Simulation summary

Hf3SSe3Te2 [P3m1] was studied in r2SCAN+D3(BJ), where its average DOS within approximately ±0.2 eV of the Fermi level equals 0.157 states/eV per atom. Within TPSS, In2Sb2S3Te3 [P2/m] (remark: doubtful) is found to have an average DOS within approximately ±0.2 eV of the Fermi level of 0.248 states/eV per atom. Within r2SCAN+rVV10, TiVB2 [Amm2] is found to have an average DOS within approximately ±0.2 eV of the Fermi level of 0.449 states/eV per atom and a Fermi velocity averaged over the Fermi surface of 3.827 10⁵ m/s. Zn2LaSi2 [P4/mmm] (on the lattice of Mg2LaSi2) was studied in WC, where its average DOS within approximately ±0.2 eV of the Fermi level equals 0.346 states/eV per atom. Within GGA-PBEsol, CoAu5In2 [Pmm2] is found to have an average DOS within approximately ±0.2 eV of the Fermi level of 0.686 states/eV per atom, a spin polarization P close to the Fermi level of -49.45 % and a maximum atom-resolved spin moment of 1.400 μB. YbPt2 [Fd-3m] was studied in GGA-PBEsol (remark: doubtful: two programs disagree under PBEsol), where its average DOS within approximately ±0.2 eV of the Fermi level equals 0.757 states/eV per atom. Within BEEF-vdW, Mg2Au2Ga [Immm] is found to have an average DOS within approximately ±0.2 eV of the Fermi level of 0.289 states/eV per atom. Within r²SCAN, In4N2AsSb [P-4m2] is found to have an average DOS within approximately ±0.2 eV of the Fermi level of 0.237 states/eV per atom. Within r2SCAN+D3(BJ), Nb2TiN3 [Immm] (+3% (100) biaxial strain, out-of-plane dimension fixed) is found to have an average DOS within approximately ±0.2 eV of the Fermi level of 0.438 states/eV per atom, an energy difference ΔE with respect to the unstrained lattice of 40.18 meV/atom and an avg. in-plane stress (+ = tension) of 19.54 GPa. Within GGA-PBEsol, HfTi5C2 [Pm] is found to have an average DOS within approximately ±0.2 eV of the Fermi level of 0.897 states/eV per atom. BaCu2Al [R-3m] was studied in optB88-vdW+U, where its average DOS within approximately ±0.2 eV of the Fermi level equals 0.564 states/eV per atom and its Fermi velocity averaged over the Fermi surface equals 5.414 10⁵ m/s. Within optPBE-vdW, Co2PdNi2 [C2/m] is found to have an average DOS within approximately ±0.2 eV of the Fermi level of 1.128 states/eV per atom, a spin polarization P close to the Fermi level of -74.43 % and a maximum atom-resolved spin moment of 1.693 μB. URhSn [P-62m] was studied in LDA, where its average DOS within approximately ±0.2 eV of the Fermi level equals 2.056 states/eV per atom, its spin polarization P close to the Fermi level equals 87.92 % and its maximum atom-resolved spin moment equals 1.855 μB. In experiments on it, the ordered moment is 2.1 μB (for U, by neutron scattering). Within GGA-PBEsol, Co2NiGeSi2 [P4/mmm] is found to have an average DOS within approximately ±0.2 eV of the Fermi level of 0.597 states/eV per atom, a spin polarization P close to the Fermi level of -28.01 % and a maximum atom-resolved spin moment of 0.391 μB. Within mBEEF, Ag4Al3 [I4mm] (+2.4% (001) biaxial strain, out-of-plane dimension fixed) (remark: doubtful) is found to have an average DOS within approximately ±0.2 eV of the Fermi level of 0.395 states/eV per atom. Within MS-B86bl, SrLiZnAs2 [I-4m2] is found to have an average DOS within approximately ±0.2 eV of the Fermi level of 0.389 states/eV per atom.